Computed values

At the DFT-r2SCAN level, calcium orthovanadate (#166) shows a volume of 13.9 Å³/atom.

At the DFT-r2SCAN level, CaYCu4Si4 (#123) shows a volume of 15.8 Å³/atom.

According to r²SCAN+D4, Nb2PtSe7 (#12) has a volume of 22.5 Å³/atom.

Experiment gives Ti3O5 (C2/m) a volume of 10.93 Å³/atom (diffraction). According to r²SCAN+rVV10, trititanium pentoxide (#12) has a volume of 10.8 Å³/atom.

In the lab, LaCuSi (P63/mmc) shows a volume of 21.41 Å³/atom (diffraction). According to DFT-r2SCAN, LaCuSi (#194) has a volume of 21.5 Å³/atom.

According to DFT-r2SCAN, Mn3Co4Ge (#123) has a volume of 11.5 Å³/atom.

At the DFT-r2SCAN level, La18Mn8ZnSb36 (#5) shows a volume of 29.5 Å³/atom.

According to DFT-r2SCAN, Y3Au3Bi4 (#220) has a volume of 25.9 Å³/atom.

Experiment gives Mn3GaN (Pm-3m) a volume of 11.85 Å³/atom (diffraction). At the revTPSS level, Mn3GaN (R-3m) shows a volume of 10.8 Å³/atom.

According to r²SCAN+rVV10, Mg3Pd2Ga9 (Immm) has a volume of 16.8 Å³/atom.

Measurements on YTe (Fm-3m) find a volume of 28.57 Å³/atom (diffraction). At the r²SCAN+rVV10 level, yttrium monotelluride (#194) shows a volume of 29.3 Å³/atom.

According to DFT-r2SCAN, ZrCuGa (#194) has a volume of 16.5 Å³/atom.

According to r²SCAN+U, Mn4Ta2O9 (#165) has a volume of 11.7 Å³/atom.

At the HSEsol level, InAl31Sb16P16 (#5) shows a volume of 24.2 Å³/atom.

According to r²SCAN+rVV10, Li3Ga14 (#160) has a volume of 19.5 Å³/atom.

According to DFT-r2SCAN, FePtSb4 (P21/c) has a volume of 22.3 Å³/atom.

According to DFT-PBEsol, La2NiSb2 (P63/mmc) has a volume of 27.0 Å³/atom.

At the DFT-r2SCAN level, Pr3Re2O9 (#2) shows a volume of 13.6 Å³/atom.

Measurements on KCu2VSe4 (Ama2) find a volume of 24.37 Å³/atom (293 K, diffraction). According to r²SCANh, KCu2VSe4 (Ama2) has a volume of 24.9 Å³/atom.

According to DFT-r2SCAN, Zr2ZnN (#194) has a volume of 16.3 Å³/atom.

According to DFT-r2SCAN, GeSb4Se4 (P-3m1) has a volume of 28.8 Å³/atom.

At the DFT-r2SCAN level, Tl2SnO3 (#62) shows a volume of 17.5 Å³/atom.

At the DFT-r2SCAN level, Pt3Cu2 (R-3m) shows a volume of 14.0 Å³/atom.

According to DFT-r2SCAN, Zn2Sn3O8 (#186) has a volume of 12.1 Å³/atom.

At the DFT-r2SCAN level, TbRhH3 (#63) shows a volume of 10.1 Å³/atom.

At the r²SCAN+rVV10 level, Ag2AuInBi2 (Cmcm) shows a volume of 24.2 Å³/atom.

At the DFT-r2SCAN level, Ca3Ni2Ge3 (#63) shows a volume of 19.8 Å³/atom.

In experiments on NiCuSb2 (P-3m1), the volume is 18.26 Å³/atom (diffraction). At the DFT-r2SCAN level, NiCuSb2 (#51) shows a volume of 18.2 Å³/atom.

At the r²SCANh level, Mg7Al16SnGe8N32 (I-42m) shows a volume of 11.1 Å³/atom.

According to DFT-r2SCAN, Al31Ge16AsTe16 (P2) has a volume of 26.9 Å³/atom.

At the DFT-HSE06 level, Ba24HfSn7O40 (I-4m2) shows a volume of 18.5 Å³/atom.

Experiment gives Ga2O3 (C2/m) a volume of 10.44 Å³/atom (273 K, diffraction). At the DFT-HSE06 level, gallium oxide (#60) shows a volume of 9.4 Å³/atom.